DFT results

We ran r²SCAN+D4 on AsSeS (P2_1/c, monoclinic) and found that its calculated E_gap is 0.8 eV.
When YCu2Si2 (P4/nmm, tetragonal) is calculated with r²SCAN, the calculated E_gap is 0.0 eV.
When ZrGeSb (P4/nmm) is calculated with r²SCAN, the calculated E_gap is 0.0 eV.
We ran HSE on La10MgTi7O30 (P3) and found that its calculated E_gap is 4.0 eV.
When half-Heusler LiGaSi is calculated with HSEsol, the calculated E_gap is 0.4 eV.
When SrMnTeO6 (P312, trigonal) is calculated with HSE, the calculated E_gap is 4.4 eV.
When CdAs2 (I4_122, tetragonal) is calculated with HSE, the calculated E_gap is 0.9 eV. In experiments on it, the band gap is 1.0 eV (298 K).
When Cu2CdSiSe3S (Cm, monoclinic) is calculated with HSE, the calculated E_gap is 1.7 eV.
When PtSeO4 (C2/c, monoclinic) is calculated with r²SCAN, the calculated E_gap is 2.1 eV.
When RbSF5 (Pnma) is calculated with DD-r²SCANH with spin-orbit coupling, the calculated E_gap is 9.6 eV.
When Hg3ZrTe2Cl6 (P2_1/c, monoclinic) is calculated with HSE, the calculated E_gap is 3.7 eV.
When CdIn4Sb4S (R3m) is calculated with HSE (remark: without spin-orbit coupling), the calculated E_gap is 0.2 eV.
When cubic antiperovskite Na3OI is calculated with r²SCAN, the calculated E_gap is 2.8 eV.
When Sr4MnTi3O12 (R-3m) is calculated with r²SCAN+U, the calculated E_gap is 2.4 eV.
We ran r²SCAN on SrGeO3 (P-1, triclinic) and found that its calculated E_gap is 4.0 eV. In experiments on SrGeO3 (cubic perovskite, Pm-3m), the band gap is 2.7 eV.
When grumiplucite (Bi2HgS4) is calculated with HSE, the calculated E_gap is 1.7 eV. Experiment gives Bi2HgS4 (C2/m) a band gap of 1.41 eV (powder, diffuse reflectance).
When Mg3Ge2O5(OH)4 (P31m, trigonal) is calculated with r²SCAN, the calculated E_gap is 3.6 eV.
When delafossite AgScO2 is calculated with an optimally tuned hybrid with spin-orbit coupling, the calculated E_gap is 4.3 eV. Experimentally, it has an optical gap of 3.8 eV (powder, diffuse reflectance).
When ZnP (Pbca) is calculated with r²SCAN, the calculated E_gap is 1.1 eV.
When Ag3BiTe3 (R-3, rhombohedral) is calculated with HSE, the calculated E_gap is 1.3 eV.
We ran DD-RSH-CAM with spin-orbit coupling on ordered ZnSe0.5S0.5 (P-4m2, tetragonal) and found that its calculated E_gap is 3.2 eV.
When CuZn2GaS4 (I-4, tetragonal) is calculated with HSE, the calculated E_gap is 2.5 eV.
We ran HSE on YNbNi2Sn2 (R3m, rhombohedral) and found that its calculated E_gap is 0.6 eV.
When BiGa2Al(BO3)4 (C2, monoclinic) is calculated with DD-RSH-CAM with spin-orbit coupling, the calculated E_gap is 5.8 eV.